Simulation summary

## cubic Te in Pm-3m, #221, at 1.5 GPa
DFT-HSE06 results
mean atomic volume: 30.7 Å^3/atom
experiment: Te (P3121) at ambient pressure: volume = 34.00 Å³/atom (diffraction)

## tetragonal AgAuHf in I4mm, #107
MACE-MPA-0 (machine-learned potential) results
formation enthalpy: -0.32 eV atom⁻¹

## cubic ZnIrCrTi in F-43m, #216
DFT-PBEsol results
cell length a: 6.041 Å
density: 10.77 g/cm³
mean distance to the closest neighbouring atom: 2.616 Å
shortest center-to-vertex distance in the Zn coordination polyhedron: 2.616 Å
maximum first-shell bond length around zinc: 2.616 Å

## tetragonal NiMoNb2 in P4/mmm, #123
SCAN+rVV10 results
formation enthalpy: -0.10 eV atom⁻¹

## Co3Pd2Fe3 in P3m1
DFT-HSE06 results
remark: doubtful: it includes the strain energy of another functional's geometry
formation enthalpy: -0.06 eV atom⁻¹

## rhombohedral V2TaHfO6 in R3, #146
DFT-r2SCAN results
net spin moment: 0.10 Bohr magnetons per atom

## tetragonal In3CuCo4 in P4/mmm, #123
DFT-r2SCAN results
net spin moment: 0.63 Bohr magnetons per atom

## cubic perovskite PbCsBr3
PBEsol+D3(BJ) results
remark: doubtful: it includes the strain energy of another functional's geometry
formation enthalpy: -1.51 eV atom⁻¹

## orthorhombic W2NbGe2Si4 in Fmm2, #42, -2.25% uniaxial strain along [010]
HSE12+SOC results
computed E_gap: 0.00 eV

## triclinic C16H10ZnN4O2 in P-1, #2, at 3 GPa
r2SCAN+D3(BJ) results
hole eff. mass (directional harmonic avg.): 1.728 m0

## trigonal Mo3TaS7Te in P3m1, #156
r2SCAN+D3(BJ) results
mean atomic volume: 19.0 Å^3/atom

## Y2FeC in Immm, +1% biaxial strain in the (001) plane, other dimensions held
SOGGA results
DOS near EF (about ±0.2 eV): 0.808 states/eV per atom
average vF: 2.869 10⁵ m/s
spin polarization near the Fermi level: 4.47 %
largest atomic spin magnetic moment: 0.945 μ_B
strain energy Es: 3.210 meV/atom
average in-plane stress (σxx + σyy)/2 (tensile > 0): 2.524 GPa

## tetragonal Ti2SiSbTe2 in P-4m2, #115
DFT (LDA) results
mean atomic volume: 19.7 Å^3/atom

## W2TiSi2C5 in P3m1
DFT-r2SCAN results
mean atomic volume: 11.9 Å^3/atom

## tetragonal AuV in P4/mmm, #123
DFT (LDA) results
remark: not the ground state; doubtful
DOS near EF (about ±0.2 eV): 1.181 states/eV per atom
average vF: 3.614 10⁵ m/s

## monoclinic PtZr7Si8 in Cm, #8
vdW-DF2 results
remark: doubtful: it includes the strain energy of another functional's geometry
formation enthalpy: -0.49 eV atom⁻¹

## tetragonal SrNa2SiSe4 in I-42m, #121
DFT-PBEsol results
me*: 0.22 m0

## tetragonal PbO
optB86b-vdW results
mean atomic volume: 20.0 Å^3/atom
experiment: volume = 19.64 Å³/atom (diffraction)

## B2 LaMg in Pm-3m, #221
DFT-r2SCAN results
compression modulus: 34 GPa

## orthorhombic SnAl2GaRhSc3Ge in Ima2, #46
PET-MAD-S 1.6 (machine-learned potential) results
mean atomic volume: 18.4 Å^3/atom

## tetragonal MgSbAlTe4 in I-4, #82
DFT-HSE06 results
mean atomic volume: 35.2 Å^3/atom

## orthorhombic TcUC2 in Pnma, #62, +4.5% shear strain between [001] and [100]
PET-OMat-S (machine-learned potential) results
strain energy Es: 13.21 meV/atom
shear stress component: 7.686 GPa

## tetragonal Ga2Al4IrCe in P4/mmm, #123
PET-OMat-S (machine-learned potential) results
formation enthalpy: -0.62 eV atom⁻¹

## PbO2 in Pnma, +3% uniaxial strain along [010], other dimensions held
DFT-r2SCAN results
remark: doubtful: the average over energy may be far from the value at the Fermi level itself, and can even change the other way
DOS near EF (about ±0.4 eV): 0.546 states/eV per atom

## tetragonal Al2Ca3O6 in I4/mmm, #139
rigid-ion Morse (force field) results
C44: 64.21 GPa
isotropic Poisson ratio (VRH): 0.362

## rhombohedral Zr2SnS3Se3 in R3, #146
rev-vdW-DF2 results
absorption edge at α = 10 μm⁻¹: 1.013 eV
reflectance (589 nm): 38.41 %
real refractive index (589 nm): 3.710
optical constant k at λ = 589 nm: 1.383
real refractive index (193 nm): 1.621
optical constant k at λ = 193 nm: 2.408

## orthorhombic SiH3Cl in Cmc21, #36
HSE06+D3 results
mean atomic volume: 17.0 Å^3/atom

## Fe2CoGe in F-43m
DFT-PBEsol results
DOS near EF (about ±0.2 eV): 0.493 states/eV per atom
average vF: 3.711 10⁵ m/s
spin polarization near the Fermi level: 27.23 %
largest atomic spin magnetic moment: 2.618 μ_B

## tetragonal AlLiPdSc in I-4m2, #119
MACE-MPA-0 (machine-learned potential) results
mean atomic volume: 16.1 Å^3/atom

## PbLa3Te4 in Cmmm
AM05 results
DOS near EF (about ±0.2 eV): 0.733 states/eV per atom

## hexagonal VGe2 in P6222, #180, +2% biaxial strain in the (0001) plane
MS2 results
mean atomic volume: 14.8 Å^3/atom

## orthorhombic Y2LaO4 in Cmcm, #63, +0.75% biaxial strain in the (001) plane
DFT-r2SCAN results
mean atomic volume: 14.9 Å^3/atom